Task: estimate the HSE06@PBE result for a nanosheet of MoTe2 (bilayer, 180° twist, Te on top of Mo).
Answer: electron affinity 3.54 eV

Task: estimate the r2SCAN result for orthorhombic MoGeSi (space group Cmmm, no. 65).
Answer: N(E) within ~0.4 eV of EF 0.141 states/eV per atom

Q: What does PBE give for TmFe2Si2 (space group I4/mmm) (remark: doubtful)?
A: The N(E) within ~0.4 eV of EF is 1.893 states/eV per atom and the spin polarization near EF is -46.46 %.

Task: estimate the PET-OMAD-S (machine-learned potential) result for HfMoCN (space group P-3m1) (2 + 2 superlattice).
Answer: volume per atom 11.1 Å3/atom

Task: estimate the PET-OMat-S (machine-learned potential) result for tetragonal TaGa3 (space group I4/mmm, no. 139).
Answer: volume per atom 16.0 Å3/atom
As measured, it has a volume of 16.05 Å³/atom (diffraction).

Task: estimate the PBEsol result for hexagonal Ta4Nb2C3N3 (space group P-62m, no. 189) ((1+1) SL).
Answer: ΔEf -0.84 eV per atom

Q: What does LDA give for a sheet of VS2 (two layers, parallel, S over a deeper S)?
A: The computed band gap Eg is 0.00 eV.

Task: estimate the r2SCAN+rVV10 result for η-AuSn4 (space group Ccce).
Answer: N(E) within ~0.4 eV of EF 0.421 states/eV per atom

Q: What does rev-vdW-DF2 give for a nanosheet of VTe2 (bilayer, parallel stacking, Te above a hollow site)?
A: The WF is 5.18 eV.

Q: What does RPBE give for tetragonal AlAg (space group P4/nmm, no. 129)?
A: The N(E) within ~0.4 eV of EF is 0.247 states/eV per atom.

Q: What does r2SCAN give for orthorhombic WVO4 (space group Pnc2, no. 30)?
A: The ΔEf is -2.40 eV per atom.

Task: estimate the GLLB-SC result for wurtzite GaN.
Answer: electron effective mass m* 0.18 mₑ
Experiment gives GaN (P63mc) an electron mass of 0.2 m_e (wurtzite, 300 K).

Q: What does SCAN give for trigonal BaSrPt2P2 (space group P-3m1, no. 164)?
A: The N(E) within ~0.4 eV of EF is 0.470 states/eV per atom.

Q: What does PBE+SOC give for tetragonal NbW (space group P4/mmm, no. 123) ((3+3) SL)?
A: The volume per atom is 17.0 Å3/atom.

Task: estimate the PET-OMat-S (machine-learned potential) result for cubic SrNaHg2 (space group Fm-3m, no. 225).
Answer: ΔEf -0.38 eV per atom

Task: estimate the PBE result for PdPtGeSi (space group Pmn21) (2 + 2 superlattice).
Answer: N(E) within ~0.4 eV of EF 0.259 states/eV per atom

Task: estimate the r2SCAN+D3(BJ) result for In3GaTe2S2 (space group P3m1).
Answer: directionally averaged hole effective mass (harmonic mean) 0.386 mₑ

Task: estimate the PET-OMat-S (machine-learned potential) result for orthorhombic FeB (space group Cmcm, no. 63).
Answer: volume per atom 8.0 Å3/atom
In the lab, FeB (Pnma) shows a volume of 8.23 Å³/atom (300 K, diffraction).

Q: What does PET-MAD-S 1.6 (machine-learned potential) give for trigonal SnPbSSe (space group P3m1, no. 156) ((1+1) SL)?
A: The modulus of rigidity (Hill average) is 15.78 GPa, the modulus of elasticity (Hill average) is 38.84 GPa, the second-order elastic constant C11 is 56.85 GPa, the second-order elastic constant C12 is 22.48 GPa, the second-order elastic constant C13 is 14.43 GPa and the second-order elastic constant C33 is 23.98 GPa.

Q: What does PBEsol give for tetragonal NiPtAg2Cu4 (space group P4/mmm, no. 123) ((2+2) SL)?
A: The ΔEf is 0.05 eV per atom.

Task: estimate the LDA result for ScInGa2O6 (space group P-3m1) (1 + 1 superlattice).
Answer: electron effective mass m* 0.31 mₑ

Q: What does LDA give for a sheet of InBiPBr (two layers, parallel, Bi over Br) (remark: doubtful)?
A: The N(E) within ~0.2 eV of EF is 0.198 states/eV per atom.

Q: What does PET-MAD-S 1.6 (machine-learned potential) give for orthorhombic HfZrTi2Ge4 (space group Pmm2, no. 25) ((1+1) SL)?
A: The volume per atom is 17.3 Å3/atom.

Task: estimate the PBE result for rhombohedral SnPbZrRuO6 (space group R3m, no. 160) ((1+1) SL) (remark: doubtful).
Answer: spin polarization near EF -65.33 %

Q: What does LDA give for rhombohedral Cu2TaNbO6 (space group R32, no. 155) ((2+2) SL)?
A: The density is 7.720 g/cm^3, the nearest-neighbor distance averaged over all atoms is 1.944 Å, the unit cell dimension a is 5.114 Å, the cell length c is 28.31 Å, the Nb–neighbour distance averaged over the 6 closest atoms is 1.992 Å and the Ta–neighbour distance averaged over the 6 closest atoms is 1.989 Å.

Q: What does LAK give for a nanosheet of WS2 (bilayer, 180° twist, S on top of W)?
A: The computed smallest direct gap is 2.096 eV.

Task: estimate the LDA result for a sheet of MoSSe (two layers, turned 180°, S over a hollow) (remark: doubtful).
Answer: electron affinity 3.89 eV

Task: estimate the r2SCAN+D3(BJ) result for a nanosheet of BiSbSe2Te (remark: doubtful: it includes the strain energy of another functional's geometry).
Answer: ΔEf -0.20 eV per atom

Task: estimate the PBE result for cubic Mo3Ir (space group Pm-3n, no. 223).
Answer: ΔEf -0.10 eV per atom

Task: estimate the EAM (force field) result for Co4NiPtCu2 (space group P2/m) (1 + 1 superlattice).
Answer: volume per atom 11.5 Å3/atom

Q: What does PET-OMat-S (machine-learned potential) give for Co3Si2 (space group P-6m2)?
A: The ΔEf is -0.32 eV per atom.

Q: What does PBEsol give for trigonal CoRhNi2Cu2 (space group P3m1, no. 156) ((1+1) SL)?
A: The volume per atom is 11.4 Å3/atom.